Within HSE06, monoclinic gallium(II) sulfide (P2/m, #10) (temperature: 300) is found to have a lattice thermal conductivity in its best direction at 300 K by the Boltzmann equation in HSE06 of 17.36 W/(m K), a mean lattice thermal conductivity with one isotope of each element at 300 K by the Boltzmann equation in HSE06 of 10.56 W/(m K), a share of the heat-carrying phonons' scattering that is by four-phonon collisions at 300 K by the Boltzmann equation in HSE06 of 7.2 %, a free path beyond which half of the heat is carried at 300 K by the Boltzmann equation in HSE06 of 102.0 nm, a lattice thermal conductivity along a at 300 K by the Boltzmann equation in HSE06 of 8.42 W/(m K) and a lattice thermal conductivity along b at 300 K by the Boltzmann equation in HSE06 of 17.36 W/(m K). In experiments on GaS (P63/mmc), the thermal conductivity is 10 W/(m K) (single crystal, in the basal plane, 295 K, steady-state heat flow).
Within Boltzmann equation in the hybrid HSE06, orthorhombic Sc2TeSe2 (Immm, #71) (temperature: 300) is found to have a mean lattice thermal conductivity at 300 K by the Boltzmann equation in HSE06 of 5.79 W/(m K), a lattice thermal conductivity in its worst direction at 300 K by the Boltzmann equation in HSE06 of 3.94 W/(m K), a ratio of the best direction's lattice thermal conductivity to the worst's at 300 K by the Boltzmann equation in HSE06 of 1.73, a mean width of the phonons, as a share of their frequency, at 300 K by the Boltzmann equation in HSE06 of 2.69 % and a share of the lattice thermal conductivity that is tunnelling between modes at 300 K by the Boltzmann equation in HSE06 of 2.52 %.
monoclinic Si13As9 (P2/m, #10) was studied in r2SCAN, where its volume equals 26.3 Å³ per atom.
Within r2SCAN+rVV10, hexagonal TaAlB4 (P6/mmm, #191) is found to have a volume of 8.8 Å³ per atom.
MgGe2As2Se2 (R-3m) was studied in r2SCAN+rVV10, where its formation energy equals -0.48 eV per atom.
Within r2SCAN+rVV10, monoclinic CuNOF4 (Cc, #9) is found to have a volume of 12.1 Å³ per atom.
tetradymite (Bi2Te2S) was studied in r2SCAN+D4, where its density equals 7.26 g/cm³. Experiment gives it a density of 7.3 g/cm³ (tetradymite).
tetragonal ThSnN (P4/nmm, #129) was studied in r2SCAN+rVV10, harmonic, where its lowest optical phonon at Γ (negative if imaginary) by r2SCAN equals 38 cm⁻¹, its highest phonon at Γ without the LO shift by r2SCAN equals 546 cm⁻¹, its lowest phonon among the waves that double the cell (negative if imaginary) by r2SCAN equals 21 cm⁻¹, its most imaginary phonon (negative, or 0 if there is none) by r2SCAN equals 0 cm⁻¹, its top of the phonon spectrum by r2SCAN equals 659 cm⁻¹ and its mean phonon frequency by r2SCAN equals 222 cm⁻¹.
Within PBEsol, Ti2Ag3CO2 (R-3m) is found to have a magnetic moment of 0.00 μB per atom.
Within Ziman's formula (on r2SCAN's electron-phonon coupling, with PBEsol's spin-orbit correction), tetragonal TaReSi4 (P4/mmm, #123) (spin-orbit: if heavy) is found to have a rise of the phonon-limited resistivity with temperature at 300 K in r2SCAN, with any correction for spin-orbit coupling of 0.401 % per K.
Within r2SCAN, orthorhombic BaSrGa3 (Cmcm, #63) is found to have a bulk modulus of 29 GPa.
Within r2SCAN+U, rhombohedral BeTi3B6O16 (R3m, #160) is found to have a volume of 8.1 Å³ per atom.
Within r2SCAN+rVV10, rhombohedral K2AuGa (R3m, #160) is found to have a bulk modulus of 13 GPa.
tetragonal Cd2AsI (I-42d, #122) (carriers: holes) was studied in a thermal average over PBEsol's bands (fitted to HSE06's, with spin-orbit coupling), where its holes' conductivity mass on HSE06's bands equals 0.691 mₑ.
Within r2SCAN+U, CaCuO2 (Cmmm) is found to have a bulk modulus of 127 GPa. As measured, CaCuO2 (P4/mmm) has a bulk modulus of 96 GPa.
tetragonal Cd2GeSiAs4 (I-4, #82) was studied in r2SCAN+rVV10, where its lattice thermal conductivity in its best direction at 300 K by the Boltzmann equation in r2SCAN equals 7.11 W/(m K).
Within revTPSS, trigonal VWMo (P3m1, #156) is found to have a computed band gap of 0.00 eV.
orthorhombic CsBaLaTe7 (Cmcm, #63) was studied in rev-vdW-DF2, where its density equals 5.79 g/cm³, its energy above competing phases equals 81 meV/atom and its states at Fermi level equals 0.26 per eV per atom.
monoclinic CaLa5 (C2/m, #12) was studied in r2SCAN, where its density equals 5.38 g/cm³, its cohesive energy equals 3.58 eV/atom and its states at Fermi level equals 1.317 per eV per atom.
Within r2SCAN, tetragonal HoCo2B2 (I4/mmm, #139) is found to have a volume of 11.5 Å³ per atom.
Within derived from Boltzmann transport at a constant relaxation time (r2SCAN's bands fitted to HSE06's, with spin-orbit coupling), and from Boltzmann transport with scattering in proportion to the density of states (r2SCAN's bands fitted to HSE06's, with spin-orbit coupling), tetragonal AgCuHgSnTe4 (I-4, #82) is found to have a Seebeck coefficient without doping at 300 K on which both models agree of -164 μV/K.
rhombohedral LiBa3CeMgCd4As7 (R3m, #160) was studied in r2SCAN, where its electronic permittivity by r2SCAN equals 12.31.
Within HSE06, BeB2C2 (Pmmn) is found to have a formation energy of -0.13 eV per atom.
monoclinic LiZnTiVN4 (Pc, #7) was studied in r2SCAN, where its volume equals 11.5 Å³ per atom.
chalcopyrite copper gallium sulfide (I-42d, #122) was studied in r2SCAN+rVV10, where its formation energy equals -0.71 eV per atom.
Within r2SCAN, tetragonal ScFeC2 (P4/nmm, #129) is found to have a bulk modulus of 178 GPa.
rhombohedral HfTa2Nb5 (R3m, #160) was studied in isotropic Eliashberg theory in r2SCAN, where its superconducting temperature by isotropic Eliashberg theory equals 11.6 K.
Within r2SCAN+D4, orthorhombic vanadium(V) oxide (Pnma, #62) is found to have a magnetic moment of 0.00 μB per atom.
hexagonal AlNb3O6 (P6_322, #182) was studied in G0W0@r2SCAN (with r2SCAN's spin-orbit coupling added), where its computed least direct gap by G0W0 with spin-orbit coupling equals 2.28 eV and its computed excess of the least direct gap over the band gap by G0W0 with spin-orbit coupling equals 0.19 eV.
tetragonal SrRh2Al4Si2 (P4/mmm, #123) was studied in r2SCAN, with independent particles, where its film's extinction coefficient k at 365 nm equals 2.58 and its film's refractive index n at 365 nm equals 2.49.
rhombohedral ZnGaAsS (R3m, #160) was studied in r2SCAN, where its formation energy equals -0.68 eV per atom.
hexagonal Ce2Ta3Nb3S12 (P-62m, #189) (temperature: 300) was studied in Boltzmann equation in r2SCAN (remark: without scattering by spins), where its mean lattice thermal conductivity at 300 K by the Boltzmann equation in r2SCAN equals 10.35 W/(m K), its lattice thermal conductivity in r2SCAN at 300 K in the worst direction equals 3.51 W/(m K) and its ratio of the lattice thermal conductivity in r2SCAN at 300 K in the best direction to that in the worst equals 3.9.